Formula  Space group  System  Theory  Result  lab value
TaMo₂  I4/mmm  (213) facet  r2SCAN  surface energy per unit area 3.28 J/m^2  -
Cd₂ZnSe₃  Imm2  -  HSE06  calculated minimum direct band gap 1.65 eV; calculated Eg^SOC 1.53 eV; mass density 5.42 g/cc; signed distance to the hull of all other phases (positive above) 8 meV per atom  Cd2ZnSe3 (alloy, P63mc): band gap = 1.99 eV (295 K, photoluminescence)
NaLi₂CrO₄  I4̄2m  (101) facet  r2SCAN+U  ΔE_ads(H₂O) at a metal/metalloid cation site -0.89 eV; ΔE_ads(NH₃) at a metal/metalloid cation site -0.75 eV; adsorption energy difference (H₂O minus NH₃) at a metal or metalloid cation site -0.14 eV  -
BeCdGe₂P₄  I4̄  -  r2SCAN  mass density 4.08 g/cc; signed distance to the hull of all other phases (positive above) 44 meV per atom; cohesive energy (E_coh) 3.48 eV/atom  -
ScHf₃N₂  P3̄m1  boron at an interstitial site  r2SCAN  B–host binding energy for a single guest atom 1.31 eV; change in cell volume induced by one extra boron atom 4.4 Å3; difference in total cell magnetic moment (with minus without one interstitial B atom) 0.86 Bohr magnetons  -
Ni3Zn  Pm-3m  -  r2SCAN  largest atomic magnetic moment 0.55 Bohr magnetons; saturation magnetization 0.39 T; unsigned degree of spin polarisation at EF 57 %; FM stabilisation energy against the most favourable competing order 50 meV per magnetic atom  -
ordered Mg₀.₁₂₅Zn₀.₈₇₅O  Cm  -  r2SCAN  K0 147 GPa  -
Ta₄Nb₂W₃  P3̄m1  -  r2SCAN  mass density 15.71 g/cc; signed distance to the hull of all other phases (positive above) 16 meV per atom; cohesive energy (E_coh) 7.68 eV/atom; DOS at EF 0.93 per eV per atom  -
chalcopyrite BeSiAs₂  -  -  G0W0 from r2SCAN (with r2SCAN's spin-orbit coupling added)  calculated lowest direct G₀W₀ quasiparticle gap including SOC 1.86 eV; lowest direct bandgap relative to the fundamental bandgap (one-shot GW with spin-orbit interaction) 0.04 eV  -
Mg₇Ge₉O₂₄  R3  no spin  r2SCAN+U  mass density 5.04 g/cc  -
VP₄  C2/c  carbon at an interstitial site  r2SCAN  change in cell volume induced by one extra carbon atom 0.5 Å3; difference in total cell magnetic moment (with minus without one interstitial C atom) 0.00 Bohr magnetons  -
Li2PbO3  C2/c  (131) surface  r2SCAN  surface energy per unit area 0.72 J/m^2  -
Ca₂CdAs₂  Cm  (010) facet  RPBE  RPBE adsorption energy of OH -1.89 eV  -
LaMg₂Cu₉  P6₃/mmc  -  r2SCAN  K0 106 GPa  -
Ti3Be2  P4/mbm  no spin  r2SCAN  mass density 3.86 g/cc; cohesive energy (E_coh) 4.32 eV/atom; DOS at EF 1.295 per eV per atom  -
Ni2Si3  P63/mmc  dilute Zr solute  r2SCAN  ΔH_sol(Zr) -0.38 eV; solution energy of Zr at the solubility limit 1.93 eV; volume change per Zr solute atom 10.3 Å3; binding energy between a vacancy and a solute Zr atom 0.41 eV  -
ordered ZnSn₀.₅Si₀.₅P₂  I4̄  (100) facet  r2SCAN+rVV10  surface energy per unit area 1.12 J/m^2  -
RbBa₂Bi₃O₉  P3̄m1  -  r2SCAN  shear modulus μ 73 GPa; Young's modulus 183 GPa  -
ordered In₀.₅GaAl₀.₅O₃  C2/m  (100) facet  r2SCAN+rVV10  VBM depth below vacuum (semi-local functional) 6.93 eV; χ (semilocal DFT) 3.97 eV  -
ScVSi  P4/nmm  no spin  r2SCAN+rVV10  mass density 4.17 g/cc; cohesive energy (E_coh) 5.34 eV/atom; DOS at EF 1.331 per eV per atom  -
TiReB  P6̄2m  (202̄1) facet  r2SCAN  surface energy per unit area 2.91 J/m^2  -
ZrInSn  Cmcm  (131) facet  r2SCAN  work function 4.00 eV  -
half-Heusler LiZnN  -  -  HSE06  calculated band gap 1.89 eV  band gap = 1.98 eV (photoacoustic spectroscopy)
Ba5(BO3)3Cl  C2221  -  HSE06  calculated band gap 5.35 eV  -